crystal; space group; case; measured; theory; remark; result
tantalum niobium boride (TaNbB₄); P6/mmm; 2/2 superlattice; -; HSE; -; "stiffness matrix element C33 490.9 GPa; stiffness matrix element C44 226.9 GPa; VRH Poisson's ratio 0.214; v_L (polycrystal) 7.987 km s⁻¹; isotropic aggregate V_S 4.819 km s⁻¹; elastic Debye temperature θ_D 760.1 K"
gadolinium lutetium oxide (GdLuO₃); P3m1; 1/1 superlattice; -; GGA-PBEsol; -; theoretical energy gap 3.23 eV
Hf₂Ga intermetallic; I4/mcm; -; -; r²SCAN; -; near-Fermi-level density of states (DOS, window half-width ≈ 0.4 eV) 0.906 states/eV per atom
tin zinc sulfide (SnZnS₂); -; nanosheet; -; HISS; -; theoretical E_g (direct) 2.169 eV
Mo₂AsP; Pmm2; 2/2 superlattice; -; PBEsol+DMFT; -; "largest local d moment surviving at long times in the paramagnet 0.112 Bohr magnetons; largest instantaneous d-shell moment m_inst 1.745 Bohr magnetons; quasiparticle mass enhancement 1.104"
CuCeOS; P4/nmm; -; -; r²SCAN; -; net spin moment 0.25 μB per atom
Au; P6/mmm; -; Au (fc cubic, Fm-3m): density = 19.3 g/cm³ (293 K); r²SCAN; -; "ρ_calc 17.33 g/cm³; average nearest-neighbor distance 2.782 angstrom; cell length a 2.798 angstrom; c-axis length 2.782 angstrom; mean separation ⟨d⟩ between gold and its 8 closest neighbors 2.794 angstrom"
BaSrAu2As2; P-3m1; 1 + 1 superlattice; -; optPBE-vdW; -; theoretical energy gap 0.00 eV
LiIn2AsS2; I-4m2; -; -; GGA-PBEsol; -; electron band mass 0.10 m_e
fergusonite NbLuO₄; C2/c; -; -; SevenNet-l3i5+D3(BJ) (machine-learned potential); -; volume per atom 11.9 Å³ per atom
TaRuCoAl intermetallic; F-43m; -; -; HSE; doubtful: it includes the strain energy of another functional's geometry; ΔH_f -0.73 eV atom⁻¹
Po₂Bi₂S; -; nanosheet, parallel-stacked bilayer, Po on top of Po; -; MS0; -; IP 4.77 eV
Al₂Co₂Ru₂NbTa; P-4m2; 1/1 superlattice; -; SOGGA; -; volume per atom 13.6 Å³ per atom
Sr₂Pd₂Ga intermetallic; Fdd2; -; -; GGA-PBEsol; -; volume per atom 23.5 Å³ per atom
cadmium mercury selenide (CdHgSe₂); P4/mmm; 3/3 superlattice; -; GGA-PBEsol; -; near-Fermi-level density of states (DOS, window half-width ≈ 0.4 eV) 0.394 states/eV per atom
platinum telluride (PtTe); P6₃/mmc; -; volume = 19.93 Å³/atom (diffraction); GGA-PBEsol; -; volume per atom 21.4 Å³ per atom
Ba2AgAuIn; Pmmm; 1 + 1 superlattice; -; r²SCAN; -; volume per atom 31.2 Å³ per atom
AgLaPd₂Al₂ intermetallic; P-3m1; -; -; HSE; -; near-Fermi-level density of states (DOS, window half-width ≈ 0.4 eV) 0.473 states/eV per atom
MgNbFeCo; P4/mmm; 2 + 2 superlattice; -; GGA-PBEsol; -; "ρ_calc 7.323 g/cm³; average nearest-neighbor distance 2.553 angstrom; cell length a 4.212 angstrom; c-axis length 11.86 angstrom; mean separation ⟨d⟩ between cobalt and its 8 closest neighbors 2.582 angstrom; mean separation ⟨d⟩ between iron and its 8 closest neighbors 2.569 angstrom"
Mn₄Fe₂AlGa intermetallic; Pmmm; 1/1 superlattice; -; GGA-PBEsol; -; net spin moment 1.37 μB per atom
Ga₂Y₆CN; P4/mmm; 2/2 superlattice; -; PET-MAD-S 1.6 (machine-learned potential); -; ΔH_f -0.91 eV atom⁻¹
SrNi2Ge; Pmmn; -; -; r²SCAN; -; ΔH_f -0.43 eV atom⁻¹
CsKTl2Pb2; P4mm; -; -; PET-OMat-S (machine-learned potential); -; volume per atom 41.0 Å³ per atom
γ-Ni; -; -; ordered moment = 0.6 μB (for Ni, reduced to saturation at 0 K), magnetic anisotropy constant = -0.0045 MJ/m³ (cubic); GGA-PBEsol; -; "near-Fermi-level density of states (DOS, window half-width ≈ 0.4 eV) 1.499 states/eV per atom; spin polarization around the Fermi energy -68.58 %; maximum spin magnetic moment on a single atom 0.653 Bohr magnetons; MCA energy (positive for easy-axis anisotropy) 0.000 meV per atom; MAE per unit volume (positive for easy-axis anisotropy) 0.000 MJ/m³; atomic orbital magnetic moment (most magnetic element) 0.048 Bohr magnetons"